When AgMg3GaTe5 in C222 is calculated with HSE06, the computed band gap is 1.83 eV. When Re2GaAlSi2(001) in Pmma is calculated with r²SCAN, the surface energy is 2.05 J/m2. We ran HSE06 with spin-orbit coupling on Te4S5 in C2 and found that its computed band gap is 1.28 eV. When AgMg8Cd7Te16 in P-4 is calculated with r²SCAN, the magnetic moment is 0.00 μB/atom. We ran r2SCAN+D4 on scandium diiodide in P-3m1 (remark: the magnetic order is undecided) and found that its largest atomic moment is 0.67 μB, its magnetisation is 0.11 T, its size of the spin polarisation at Fermi level is 85 % and its lead of parallel spins over the best other order is 1 meV per magnetic atom. We ran r²SCAN on YZrSiAsS2 in P4/nmm and found that its magnetic moment is 0.00 μB/atom. When nickel metasilicate in P2_1/c is calculated with r²SCAN, the shear modulus is 73 GPa and the Young's modulus is 185 GPa. When AgMg2AlSe4 in I-42m is calculated with py-sc-fermi, on r2SCAN+rVV10's energies with HSE06's band edges (remark: or less), the log10 of the free holes per cm³ at 700 K is 10.4. When CuAuGa2O4 in P-6m2 is calculated with r²SCAN, the density is 8.40 g/cm³, the energy above competing phases is 77 meV/atom and the cohesive energy is 4.46 eV/atom. When Sr6Cr2Ge3WO18 in P-3m1 is calculated with r²SCAN, the bulk modulus is 182 GPa. We ran r2SCAN+rVV10 on rock-salt magnesium sulphide in Fm-3m and found that its volume is 17.5 Å³/atom. Experimentally, it has a volume of 17.61 Å³/atom (diffraction). When TbLuBr3 in C2/m (compare: mixture) is calculated with RPBE against the same mixture relaxed again, the energy in RPBE above the mixture of its competing phases is 49 meV per atom. When CrTi4O11 in P2_1/m is calculated with r²SCAN, the electronic permittivity by r2SCAN is 6.11. When Ru4GaAl4Ge in Amm2 is calculated with r²SCAN, the formation energy is -0.63 eV/atom. When Na2HfMoO6 in P2_1/c is calculated with DD-r2SCANH with spin-orbit coupling, the computed band gap is 3.57 eV. When Ba3Ta4O12 in P4/mmm is calculated with r²SCAN, the surface energy of the lowest termination of the easiest face is 0.59 J/m² and the work function of the lowest termination of the easiest face is 1.87 eV. We ran r²SCAN on Ca2As2O5 in Pnma and found that its formation energy is -2.36 eV/atom. We ran r2SCAN+rVV10 on CsRb(SH)(SeH) in P2_1/m and found that its volume is 29.1 Å³/atom. When W2Te3Se in Cmce is calculated with r2SCAN+rVV10, the density is 9.35 g/cm³, the energy above competing phases is 35 meV/atom and the cohesive energy is 4.71 eV/atom. We ran r²SCAN on La2ThScNi4 in Pmm2 and found that its bulk modulus is 61 GPa. We ran r²SCAN on MgHgAs4 in F222 and found that its volume is 25.1 Å³/atom. When HfTaP2(111) in Pmmn is calculated with r²SCAN, the work function is 4.19 eV. When scandium(III) selenide in R-3c is calculated with r2SCAN+rVV10, the density is 4.52 g/cm³, the energy above competing phases is 46 meV/atom and the cohesive energy is 5.22 eV/atom. Experiment gives Sc2Se3 (Fddd) a cohesive energy of 4.91 eV per atom (heats of formation). Experiment gives Sc2Se3 (Sc2S3 type, orthorhombic, Fddd) a density of 4.55 g/cm³ (298 K). When Be2Sn3Se3S3Cl4 in P-1 is calculated with DD-r2SCANH with spin-orbit coupling, the excess of the least direct gap over the band gap by DD-r2SCANH is 0.32 eV. When the (0001) surface of Ir6CdSn2B3 in P-62m (slab: large) is calculated with r²SCAN, the adsorption energy of H by r2SCAN is -0.54 eV, the adsorption energy of S by r2SCAN is -1.64 eV and the adsorption energy of H less that of S by r2SCAN is 1.10 eV. We ran r2SCAN+rVV10 on MgAl2TeSe3 in Cm and found that its magnetic moment is 0.00 μB/atom. When LiVO3 in P21/c is calculated with r2SCAN+U, the volume is 11.8 Å³/atom. When the (11-21) surface of ErScNi in P-62m (no spin) is calculated with r²SCAN, the surface energy is 1.31 J/m2. We ran r²SCAN on Ti3BO in Cmcm and found that its volume is 11.5 Å³/atom. When rhombohedral LAO is calculated with HSE06, the bulk modulus in HSE06 is 200 GPa, the shear modulus in HSE06 is 107 GPa and the Young's modulus in HSE06 is 272 GPa. When it is measured, the bulk modulus is 177 GPa (rhombohedral perovskite, XRD). When HfRe in Pm-3m is calculated with GGA-PBEsol, the magnetic moment is 0.00 μB/atom. When an O vacancy in LuYO3 in R-3 is calculated with r2SCAN, against HSE06's band edges, the defect's donor level, below the conduction-band bottom is 1.76 eV, the defect's acceptor level, above the valence-band top is 5.67 eV and the defect's deepest level, from the nearer band edge is 2.96 eV.